DFT results

## Si8Ge7C (F-43m), +2% biaxial strain in the (001) plane
GFN1-xTB (tight binding) results
density of states within about 0.4 eV of the Fermi level: 0.180 states/eV per atom
energy relative to the unstrained cell: 6.051 meV/atom
mean in-plane stress, positive in tension: 2.232 GPa

## Ga2AlAs3 (Imm2), +1.6% biaxial strain in the (001) plane, other dimensions held
GFN1-xTB (tight binding) results
energy relative to the unstrained cell: 4.400 meV/atom
mean in-plane stress, positive in tension: 1.811 GPa

## Ti3W3Ir2 (No. 25)
DFT (LDA) results
density of states within about 0.2 eV of the Fermi level: 0.635 states/eV per atom

## zinc-blende GaAs (F-43m)
DFT-PBEsol results
volume: 22.7 Å³ per atom
measured: volume 22.59 Å³/atom (diffraction)

## zinc aluminate (No. 227), at the lattice parameters of CdAl2O4
DFT (LDA) results
lowest optical phonon at the zone centre (negative if imaginary): 172.1 cm⁻¹

## Ba3SrMn4O12 (No. 164)
DFT-PBE results
remark: not the ground state
volume: 13.0 Å³ per atom

## HfNbW2Mo2 (No. 44)
DFT (r2SCAN) results
volume: 17.7 Å³ per atom

## AlBN2 (No. 115), -1% (110) biaxial strain
DFT-PBE results
volume: 8.1 Å³ per atom

## Ca2TlTaO6 (No. 123)
DFT-PBE results
lowest optical phonon at the zone centre (negative if imaginary): -218.9 cm⁻¹

## CaPb2 (No. 194), -3% (0001) biaxial strain
PET-OMat-S (machine-learned potential) results
remark: doubtful: it relaxed to a cell whose proportions differ from the given one's by over 8%
energy relative to the unstrained cell: 18.06 meV/atom
mean in-plane stress, positive in tension: -2.987 GPa

## A15 Nb3Ga
DFT-PBE results
lattice constant a: 5.180 Å
density: 8.327 g/cm³
mean distance to the nearest neighbour: 2.666 Å
measured: a = 5.163 Å

## ZrSi3O8 (No. 10)
DFT-PBE results
hole mass (harmonic mean over directions): 1.786 m_e
shear modulus (Hill average): 152.3 GPa
Young's modulus (Hill average): 379.1 GPa
Poisson's ratio (Hill average): 0.245
longitudinal speed of sound in a polycrystal: 9.951 km/s

## scandium niobate (No. 115)
DFT-PBE results
lattice constant a: 3.516 Å
lattice constant c: 5.266 Å
density: 5.149 g/cm³
mean distance to the nearest neighbour: 2.015 Å
shortest distance from Sc to its first shell of neighbours: 2.056 Å
longest distance from Sc to its first shell of neighbours: 2.056 Å

## KHg2 (No. 74), -1.2% strain applied along the [100] axis
DFT-PBE results
lattice constant a: 5.306 Å
lattice constant b: 8.173 Å
lattice constant c: 9.509 Å
density: 7.092 g/cm³
mean distance to the nearest neighbour: 3.316 Å
shortest distance from Hg to its first shell of neighbours: 3.127 Å
measured: KHg2 (Imma): a = 5.16, b = 8.1, c = 8.77 Å (diffraction, on the paper's own axes); unstrained KHg2 (α, KHg2 type, orthorhombic, Imma): density 7.95 g/cm³

## GaAlSb2 (C2/m), +2% biaxial strain in the (001) plane
SCAN results
remark: doubtful: the k-mesh, or the interpolation on it, may be too coarse
density of states within about 0.2 eV of the Fermi level: 0.361 states/eV per atom
mean Fermi velocity: 9.443 10⁵ m/s

## SiSn (P63mc)
DFT (LDA) results
calculated smallest direct gap: 0.309 eV

## ZrCuAl4 (No. 67)
PET-MAD-S 1.6 (machine-learned potential) results
shear modulus (Hill average): 18.61 GPa
Young's modulus (Hill average): 52.25 GPa
Poisson's ratio (Hill average): 0.404
longitudinal speed of sound in a polycrystal: 5.226 km/s
transverse speed of sound in a polycrystal: 2.100 km/s
elastic Debye temperature: 274.2 K

## marcasite-type osmium diantimonide, +2% strain applied along the [100] axis
DFT (r2SCAN) results
hole mass (harmonic mean over directions): 0.440 m_e
energy relative to the unstrained cell: 5.866 meV/atom
uniaxial stress, positive in tension: 4.357 GPa

## InVN2Cl2 (No. 8), -3% (100) biaxial strain
PBE+D3(BJ) results
energy relative to the unstrained cell: 13.99 meV/atom
mean in-plane stress, positive in tension: -4.038 GPa

## BaPbZr2O6 (No. 38), +2.4% (001) biaxial strain
r2SCAN+rVV10 results
calculated band gap: 3.66 eV

## InB5N5P (No. 8)
PET-MAD-S 1.6+D3(BJ) (machine-learned potential) results
shear modulus (Hill average): 49.06 GPa
Young's modulus (Hill average): 120.7 GPa

## Ga4Sb3N (No. 215)
DFT-PBEsol results
remark: doubtful
density of states within about 0.2 eV of the Fermi level: 0.449 states/eV per atom

## Cd2SSe (No. 12)
PW91 results
volume: 22.0 Å³ per atom

## Cd2In2O5 (No. 164)
PBE+D3(BJ) results
volume: 13.4 Å³ per atom